Compound; Symmetry; Case; measured; Functional; Volume [Å³ per atom]
H-phase AlTi2C; -; +4.5% biaxial strain parallel to (10-10); -; HSE03; 15
Sn2Ni5; P4/mmm; -; -; DFT-PBEsol; 14
PdFe2Ti3; P4/mmm; -; -; DFT (LDA); 13
Cu4AlGa; Pmmm; -; -; DFT (r2SCAN); 12
Sc6TeO12; R-3; under 12 GPa; -; CHGNet 0.3.0 (machine-learned potential); 11
SnFeMn; Pnma; -2.4% biaxial strain parallel to (001); -; DFT-PBEsol; 14
ZnNa2SiSe4; I-4; under 2 GPa; -; DFT (r2SCAN); 24
Ti3Si; Fm-3m; -; -; HSEsol; 15
Hg2Pb3Te5; R-3m; -; -; PET-OMat-S (machine-learned potential); 33
CaO6Br2; C2/c; -; -; DFT (r2SCAN); 15
ZrV2C; Cmcm; +2.4% biaxial strain in the (010) plane; -; DFT (r2SCAN); 13
Al3ReZr3Si2; P-62m; -; -; DFT-PBEsol; 17
CdSr2GeN; P2_1/m; -3% biaxial strain parallel to (001); -; hybrid DFT (HSE06); 24
Sn3Ge3Se5Te; P4mm; -0.8% biaxial strain parallel to (001); -; PET-OMat-S (machine-learned potential); 26
Ga4B3P7; Imm2; -; -; DFT-PBEsol; 16
Al6AsN5; Cm; -; -; PET-MAD-S 1.6 (machine-learned potential); 12
Ag5Ni3; P2/m; -; -; DFT-PBEsol; 14
Pb2Al2KCs; P4mm; -; -; PET-MAD-S 1.6 (machine-learned potential); 34
C2H6N10O2; P-1; under 4 GPa; C2H6N10O2 (P-1) at ambient pressure: volume = 8.77 Å³/atom (298 K, diffraction); PET-OMat-S+D3(BJ) (machine-learned potential); 8
Ge3Si2C; P3m1; +2% biaxial strain parallel to (10-10); -; DFT (r2SCAN); 19
C6H14N2; P21/c; +1.5% biaxial strain in the (001) plane; unstrained C6H14N2 (P21/c): volume = 8.56 Å³/atom (170 K, diffraction); PET-MAD-S 1.6+D3(BJ) (machine-learned potential); 8
C4H2N10O7; Pc; under 6 GPa; C4H2N10O7 (Pc) at ambient pressure: volume = 10.80 Å³/atom (173 K, diffraction); HSE06+D3(BJ); 9
Pt2Cu3Ga2; R3m; +3% uniaxial strain along [0001]; -; PET-OMat-S (machine-learned potential); 14
NiCo10Fe; Pmm2; under 5 GPa; -; PET-OMat-S (machine-learned potential); 10